With r2SCAN0, we obtain for double perovskite Cs2TlAgBr6 a lattice constant a of 11.121 Å. In experiments on it, a = 11.08 Å.

With revPBE, we obtain for TbIG garnet a lattice constant a of 12.545 Å. In experiments on it, a = 12.436 Å (garnet, 298 K).